Calculations on cubic double perovskite strontium chromium rhenium oxide (+2.4% biaxial strain in the (110) plane) with GGA-PBEsol (remark: doubtful) yield a density of states N(E) averaged over approximately E<sub>F</sub> ± 0.2 eV of 0.558 states/eV per atom, an E(ε) − E(0) of 12.20 meV/atom and an average in-plane stress (σ<sub>xx</sub> + σ<sub>yy</sub>)/2 (tensile > 0) of 7.290 GPa.
With GGA-PBEsol, we obtain for SnSi3CGe3 [Amm2] (+2% uniaxial strain along [010], other dimensions held) a density of states N(E) averaged over approximately E<sub>F</sub> ± 0.2 eV of 0.253 states/eV per atom.
Calculations on tetragonal LiBiCr<sub>4</sub>O<sub>8</sub> [I-4m2] (+3.6% uniaxial strain along [100], other dimensions held) with SevenNet-l3i5 (machine-learned potential) (remark: doubtful) yield an E(ε) − E(0) of 8.157 meV/atom and a longitudinal stress in uniaxial tension (+) or compression (−) of 6.052 GPa.
Calculations on Ta2SiC [P4/mmm] with PET-OMAD-S (machine-learned potential) yield an atomic volume of 13.8 Å³ per atom.
Calculations on rock-salt lanthanum monotelluride with GGA-PBEsol yield an atomic volume of 32.6 Å³ per atom. Experiment gives it a volume of 33.32 Å³/atom (diffraction).
Calculations on orthorhombic silicon(IV) oxide [Pccn] with Tersoff (force field) yield an atomic volume of 14.7 Å³ per atom. When SiO2 (P3121) is measured, the volume is 12.58 Å³/atom (diffraction).
Calculations on GaBP2 [P3m1] (+2% uniaxial strain along [0001]) with vdW-DF-C09 yield an atomic volume of 16.2 Å³ per atom.
Calculations on monoclinic hafnium(IV) chloride [P2/c] (+1.5% biaxial strain in the (001) plane, other dimensions held) with PBE+D3(BJ) yield a ⟨d<sub>NN</sub>⟩ of 2.377 Å, a shortest Cl–neighbor distance in the first coordination shell of 2.309 Å and a maximum distance from Cl to its first-shell neighbors of 2.652 Å.
With r2SCAN meta-GGA, we obtain for monoclinic Ti<sub>2</sub>PtPdSi<sub>4</sub> [Pm] (at 7.5 GPa) a maximum distance from Pd to its first-shell neighbors of 2.700 Å and a volume change of -4.493 %.
With GGA-PBEsol, we obtain for tetragonal NiSi<sub>3</sub>P<sub>4</sub> [I-42m] (+1.5% biaxial strain in the (110) plane, other dimensions held) an E(ε) − E(0) of 6.294 meV/atom and an average in-plane stress (σ<sub>xx</sub> + σ<sub>yy</sub>)/2 (tensile > 0) of 3.826 GPa.
With GGA-PBEsol, we obtain for monoclinic YAlTaNbO<sub>8</sub> [P2] a computed band-gap energy of 3.40 eV.
Calculations on hexagonal Ti<sub>4</sub>GaC<sub>2</sub>Bi [P-6m2] with GGA-PBE yield a computed band-gap energy of 0.00 eV.
Calculations on rhombohedral YScN<sub>2</sub> [R-3m] with GGA-PBE yield an atomic volume of 13.2 Å³ per atom.
With GFN1-xTB (tight binding), we obtain for rhombohedral ZrSi<sub>2</sub>N<sub>4</sub> [R3m] (+2.4% biaxial strain in the (0001) plane) (remark: doubtful: it relaxed to a cell whose proportions differ from the given one's by over 8%) an atomic volume of 10.5 Å³ per atom.
With r2SCAN+D3(BJ), we obtain for tetragonal niobium(V) chloride [I4/m] a mass density of 2.852 g/cm³, a ⟨d<sub>NN</sub>⟩ of 2.341 Å, an a-axis lattice constant of 7.963 Å, a length of lattice vector c of 4.961 Å and a mean first-shell distance at the Cl site of 2.369 Å. Experimentally, NbCl5 (C2/m) has a density of 2.75 g/cm³ (given as specific gravity).
Calculations on hexagonal ordered W<sub>0.5</sub>Mo<sub>0.5</sub>N [P-6m2] with GGA-PBEsol yield an atomic volume of 9.9 Å³ per atom.
Calculations on Ca2FeSbO6 [P21/m] with GGA-PBE (remark: not the ground state) yield a shortest Sb–neighbor distance in the first coordination shell of 1.997 Å and a maximum distance from Sb to its first-shell neighbors of 2.039 Å.
With SevenNet-l3i5+D3(BJ) (machine-learned potential), we obtain for tetragonal ordered AlP<sub>0.5</sub>As<sub>0.5</sub> [P-4m2] an elastic modulus C<sub>44</sub> of 50.17 GPa, a ν<sub>VRH</sub> of 0.318, a Vickers hardness H<sub>V</sub> from an empirical formula of 5.499 GPa, a polycrystalline P-wave velocity of 6.628 km s⁻¹, a transverse elastic wave velocity in the polycrystal of 3.425 km s⁻¹ and a θ<sub>D</sub> from elastic constants of 411.3 K.
With GGA-PBE, we obtain for monoclinic ordered Sc<sub>0.875</sub>In<sub>0.125</sub>N [P2/m] an orientationally averaged effective hole mass (harmonic average) of 0.431 m0.
Calculations on rhombohedral RuRh [R-3m] with r2SCAN meta-GGA (remark: doubtful: the average over energy may be far from the value at the Fermi level itself, and can even change the other way) yield a density of states N(E) averaged over approximately E<sub>F</sub> ± 0.2 eV of 0.982 states/eV per atom.
With GGA-PBE, we obtain for TiZr2Al [R-3m] (+1.6% uniaxial strain along [11-20]) an atomic volume of 20.0 Å³ per atom.
With r2SCAN+D3(BJ), we obtain for monoclinic HfZrGe<sub>2</sub>O<sub>8</sub> [C2/m] a computed lowest direct bandgap of 2.670 eV.
Calculations on beta-elemental tin (-0.8% uniaxial strain along [110]) with GFN1-xTB (tight binding) yield an E(ε) − E(0) of 0.332 meV/atom and a longitudinal stress in uniaxial tension (+) or compression (−) of -0.604 GPa.
With GGA-PBE, we obtain for wurtzite InN [P63mc] (remark: doubtful) an elastic modulus C<sub>44</sub> of 46.21 GPa, a ν<sub>VRH</sub> of 0.315, a Vickers hardness H<sub>V</sub> from an empirical formula of 7.896 GPa, a polycrystalline P-wave velocity of 5.379 km s⁻¹, a transverse elastic wave velocity in the polycrystal of 2.794 km s⁻¹ and a θ<sub>D</sub> from elastic constants of 369.7 K. In experiments on it, the Vickers hardness is 11.2 GPa and the Debye temperature is 660 K (298 K). In experiments on InN (P63mc), the C44 is 55 GPa (film, grazing-incidence inelastic x-ray scattering).
Calculations on orthorhombic Ta<sub>3</sub>VSe<sub>10</sub> [Amm2] with PET-OMAD-S (machine-learned potential) (remark: without LO-TO splitting) yield a highest Γ-point phonon frequency of 356 cm^-1.
Calculations on tetragonal AuCuFe<sub>2</sub>As<sub>2</sub> [P-4m2] with RPBE yield a density of states N(E) averaged over approximately E<sub>F</sub> ± 0.2 eV of 0.918 states/eV per atom, a DOS spin polarization near E<sub>F</sub> of -53.75 % and a largest single-site spin moment (m<sub>max</sub>) of 2.545 Bohr magnetons.
Calculations on orthorhombic Pd<sub>3</sub>Cu [Pmmm] with GGA-PBEsol yield a transverse elastic wave velocity in the polycrystal of 2.202 km s⁻¹ and a θ<sub>D</sub> from elastic constants of 307.8 K.
Calculations on a 2D sheet of HfSnSeSTe<sub>2</sub> with GGA-PBEsol yield a ⟨d<sub>NN</sub>⟩ of 2.684 Å, a thickness between the outermost atoms of 3.738 Å, an a-axis lattice constant of 7.508 Å, a unit-cell edge length b of 13.54 Å and a mean bond length between the Sn site and its 6 nearest neighbours of 2.769 Å.
Calculations on HgZnTe2 [R3m] (+2.4% biaxial strain in the (0001) plane, other dimensions held) with GGA-PBEsol (remark: without LO-TO splitting) yield a highest Γ-point phonon frequency of 165 cm^-1.
With GGA-PBEsol, we obtain for orthorhombic ordered Zr<sub>0.5</sub>Ti<sub>0.5</sub>Si<sub>2</sub> [F222] (remark: doubtful: it includes the strain energy of another functional's geometry) a ΔH<sub>f</sub> of -0.63 eV per atom.
With PBE+D3(BJ), we obtain for Zn2AsBr [R3m] an atomic volume of 25.0 Å³ per atom.
Calculations on rhombohedral Sc<sub>2</sub>BiAlO<sub>6</sub> [R3] (+6.75% shear strain between [11-20] and [0001]) with r2SCANh yield a computed lowest direct bandgap of 3.617 eV.